DFT results

ScTa2C3 (Immm) by r²SCAN -> atomic volume 11.4 Å³/atom
orthorhombic K<sub>2</sub>AgVSe<sub>4</sub> (Fddd) by r2SCAN+rVV10 -> atomic volume 28.6 Å³/atom [measured: volume 28.67 Å³/atom (diffraction)]
hexagonal HfIrSn (P-62m) by r²SCAN -> atomic volume 19.0 Å³/atom
orthorhombic Mg<sub>3</sub>Zr<sub>4</sub>N<sub>7</sub> (Cmmm) by r2SCAN+rVV10 -> atomic volume 11.4 Å³/atom
monoclinic TaSbO<sub>4</sub> (P2<sub>1</sub>/c) by HSE -> atomic volume 14.5 Å³/atom [measured: TaSbO4 (Pnna): volume 13.37 Å³/atom (diffraction)]
tetragonal La<sub>3</sub>NiIr<sub>2</sub>P<sub>3</sub> (I4<sub>1</sub>md) by revTPSS -> atomic volume 19.7 Å³/atom
cubic CuSeS (P2<sub>1</sub>3) by r²SCAN -> atomic volume 17.7 Å³/atom
anatase hafnium oxide by r²SCAN -> atomic volume 14.0 Å³/atom [measured: HfO2 (P21/c): volume 11.53 Å³/atom (diffraction)]